Within DFT (LDA), BaFeO3 (Pm-3m) is found to have a lattice parameter along the a axis of 3.865 Å, a D_calc of 6.934 g/cm3, an average nearest-neighbor distance ⟨dNN⟩ of 2.093 Å, a d_min(Fe–first shell) of 1.933 Å and a longest Fe–neighbour distance in the first coordination sphere of 1.933 Å. In the lab, it shows a = 3.97 Å (cubic perovskite, powder). In the lab, BaFeO3 (perovskite type) shows a density of 6.303 g/cm³ (X-ray cell volume).